DFT results

Task: estimate the DFT-r2SCAN result for cubic perovskite CsTaO₃.
Answer: formation energy per atom -2.6 eV atom⁻¹

Q: What does DFT-r2SCAN give for AuSi (Cmcm)?
A: The mass density is 10.42 g/cm³, the atomisation energy per atom is 3.82 eV atom⁻¹ and the DOS at EF is 0.293 per eV per atom.

Q: What does DFT-r2SCAN give for MgNb₂H₄ (R3̄m)?
A: The average volume per atom is 10 Å^3/atom.

Q: What does PBE, averaged at 300 K give for Li₂PbO₂ (P3̄m1)?
A: The ⟨mh*⟩ is 1.396 mₑ.

Task: estimate the DFT-r2SCAN result for LuGaF6 (R-3).
Answer: electronic contribution to the dielectric constant 2.11, lowest zone-centre optical mode frequency 99 cm⁻¹ and highest zone-centre vibrational frequency including the LO shift 635 cm⁻¹

Task: estimate the r2SCAN+rVV10 result for NaZnScTe₃ (Cmcm).
Answer: effective hole mass mh* along the direction of largest mass 4.61 mₑ, VB1–VB2 splitting at the VBM 0.02 eV, smallest splitting between the lowest and next conduction bands near the conduction band minimum 0.02 eV and minimum splitting between the top two valence bands near the VBM 0.00 eV

Task: estimate the G0W0 with spin-orbit coupling result for Hg₄SiO₄ (I4₁/a).
Answer: theoretical energy band gap 2.7 eV

Q: What does DFT-r2SCAN give for Zr3Rh2 (P63mc)?
A: The mass density is 8.26 g/cm³, the atomisation energy per atom is 6.23 eV atom⁻¹ and the DOS at EF is 1.011 per eV per atom.

Q: What does DFT-r2SCAN give for Zn₃Sb₄O₆F₆ (I4̄3m)?
A: The average volume per atom is 14 Å^3/atom.
Experiment gives it a volume of 14.14 Å³/atom (293 K, diffraction).

Task: estimate the DFT-r2SCAN result for Lu₅Ir₂ (C2/c).
Answer: average volume per atom 24 Å^3/atom
Experimentally, Lu5Ir2 (C2/c) has a volume of 23.72 Å³/atom (diffraction).

Task: estimate the r2SCAN+rVV10 result for LiBeB4N5 (Pbcm).
Answer: average volume per atom 9 Å^3/atom

Task: estimate the Boltzmann equation in PET-MAD, on a structure that the potential relaxed and DFT didn't result for PdP₈ (C2/m) (temperature: 300).
Answer: directionally averaged lattice contribution to the thermal conductivity at 300 K (MLFF + BTE) 12.80 W/(m K), average isotopically pure lattice thermal conductivity at 300 K (BTE, machine-learning potential) 12.96 W/(m K), mean frequency-normalised phonon linewidth at 300 K from MLIP-based Boltzmann transport 0.7 %, fractional contribution of the wave-like channel to κph at T = 300 K from the BTE using a machine-learning potential (MLP) 1 %, τ_4ph⁻¹/τ_tot⁻¹ for heat-carrying phonons at T = 300 K (machine-learned potential, Boltzmann equation) 7 % and cutoff MFP giving half of the total lattice thermal conductivity at 300 K by the BTE with a machine-learned force field 45.0 nm